Simulation summary

WC gives Ga3AlP2As2 (Pmm2) a calculated VBM–CBM gap of 1.14 eV.
DD-r2SCANH gives AlN (F-43m) (+1.12% shear strain between [110] and [001]) a calculated VBM–CBM gap of 5.41 eV. Measurements on unstrained AlN (zinc blende, F-43m) find a band gap of 5.34 eV (indirect).
LDA predicts that Ti4LiCu (Cmmm) (with the lattice vectors of Zr4LiCu) has a calculated VBM–CBM gap of 0.00 eV.
HSE06 predicts that Mg6LaZr (P4/mmm) has a calculated VBM–CBM gap of 0.00 eV.
HSE06 gives LaCoGe3 (I4mm) a calculated VBM–CBM gap of 0.00 eV. Experimentally, it has a band gap of 0 eV (a metal, no gap).
HSE06+D3(BJ) gives HfTiS4 (P-3m1) (+1.2% isotropic strain within the (0001) plane) a calculated VBM–CBM gap of 1.12 eV.
PBEsol predicts that AgCu (Pmma) has a calculated VBM–CBM gap of 0.00 eV.
OFR2 gives lanthanum orthotantalate (LaTaO4) (Cmc2_1) a calculated VBM–CBM gap of 3.53 eV.
r²SCAN predicts that RbKAuAs (Ama2) has a calculated VBM–CBM gap of 1.29 eV.
LDA predicts that Ga6AlAsSb6 (Imm2) ([100] axis strained uniaxially by -1%) has a calculated VBM–CBM gap of 0.00 eV.
HSE06 gives RuCu4Al5 (P4/mmm) a calculated VBM–CBM gap of 0.00 eV.
r2SCAN+SOC gives Y3CuZrS7 (P6_3mc) a calculated VBM–CBM gap of 1.98 eV.
HSE06 predicts that Zn2GaBiO6 (R3) has a calculated VBM–CBM gap of 2.02 eV.
MN15-L predicts that NaLa2TaS6 (R3) has a calculated VBM–CBM gap of 2.13 eV.
B1WC predicts that BaAg2SnS4 (I222) (-2.4% uniaxial strain along [010]) has a calculated VBM–CBM gap of 1.35 eV. Experimentally, unstrained BaAg2SnS4 (orthorhombic, I222) has a band gap of 1.88 eV (single crystal).
PBEsol predicts that CdSiBi2 (I-42d) ([100] axis strained uniaxially by +1%) has a calculated VBM–CBM gap of 0.00 eV.
HISS predicts that GaAlNAs (R3m) has a calculated VBM–CBM gap of 0.00 eV.
LDA gives RbAgPo (P4/nmm) a calculated VBM–CBM gap of 0.00 eV.
PBEsol predicts that MgLu2Zn (P4/mmm) (with the lattice vectors of MgLa2Zn) has a calculated VBM–CBM gap of 0.00 eV.
r2SCAN+D3(BJ) gives HfTeSe (C2/m) (+1.5% isotropic strain within the (100) plane) a calculated VBM–CBM gap of 0.31 eV.
HSE06 predicts that AgNiP (P4/nmm) (on the lattice of MgNiP) has a calculated VBM–CBM gap of 0.00 eV.
WC predicts that caesium azide (CsN3) (R-3m) has a calculated VBM–CBM gap of 4.35 eV.
r2SCAN-L predicts that NiSnF6 (R-3) (uniaxially strained by -3% along [0001], zero transverse strain) has a calculated VBM–CBM gap of 2.59 eV.
HSE06 gives Bi2Sn3Sb6 (R3m) a calculated VBM–CBM gap of 0.00 eV.
HSE06 gives Lu4C2SSe (P-6m2) (remark: doubtful) a calculated VBM–CBM gap of 0.42 eV.
B3LYP predicts that PbCd3Se3Te (Pmm2) (+3% isotropic strain within the (010) plane) has a calculated VBM–CBM gap of 2.18 eV.
HSE06 predicts that TiNb2Mn (Immm) has a calculated VBM–CBM gap of 0.00 eV.
DD-r2SCANH gives Ca5Se4Te (Immm) a calculated VBM–CBM gap of 3.23 eV.
HSEsol gives Na2MgHgF6 (R3) a calculated VBM–CBM gap of 4.92 eV.
SCAN predicts that MgZn2O3 (I-4m2) (+1% isotropic strain within the (001) plane) has a calculated VBM–CBM gap of 1.90 eV. Experimentally, MgZn2O3 (alloy, P63mc) has a band gap of 3.99 eV (film, optical transmission).
HSE06 predicts that Zn9Al2Ga (P-1) has a calculated VBM–CBM gap of 0.00 eV.
HSE06 gives In3Al2P2As3 (Imm2) a calculated VBM–CBM gap of 1.47 eV.